[TM] GeNi2SiSr in I4mm, tetragonal: ΔHf = -0.55 eV atom⁻¹
[mBEEF] Pb5S6Sn in P2/m, monoclinic (remark: doubtful: it includes the strain energy of another functional's geometry): ΔHf = -0.51 eV atom⁻¹
[AM05] GaLi2ScSe2Te2 in P1, triclinic (remark: doubtful: it includes the strain energy of another functional's geometry): ΔHf = -0.94 eV atom⁻¹
[SOGGA11] CGeSi in Ima2, orthorhombic (remark: doubtful: it includes the strain energy of another functional's geometry): ΔHf = 0.45 eV atom⁻¹
[optB88-vdW] GaIn5Sb6 in P3m1, trigonal (remark: doubtful: it includes the strain energy of another functional's geometry): ΔHf = -0.07 eV atom⁻¹
[r2SCAN+rVV10] ordered In0.625Ga0.375As in C2/m, monoclinic (remark: doubtful: it includes the strain energy of another functional's geometry): ΔHf = -0.11 eV atom⁻¹
[MACE-MPA-0 (machine-learned potential)] LiNbSe3 in R-3, rhombohedral: ΔHf = -0.80 eV atom⁻¹
[TPSS] HfRuSc in Pmmm, orthorhombic (remark: doubtful: it includes the strain energy of another functional's geometry): ΔHf = -0.43 eV atom⁻¹
[DFT-PBEsol] AuCoCu4Sn6 in P-3m1, trigonal: ΔHf = -0.10 eV atom⁻¹
[BEEF-vdW] BrCl4Cs2ITi in I4mm, tetragonal (remark: doubtful: it includes the strain energy of another functional's geometry): ΔHf = -1.85 eV atom⁻¹
[DFT-PBEsol] LiPd2 in Fd-3m, cubic: ΔHf = -0.18 eV atom⁻¹
[RPA@r2SCAN] GeIr in P63mc, hexagonal: ΔHf = 0.35 eV atom⁻¹ [measured: GeIr (Pnma): formation enthalpy -66.21 kJ/mol, or -0.3431 eV/atom (direct synthesis calorimetry)]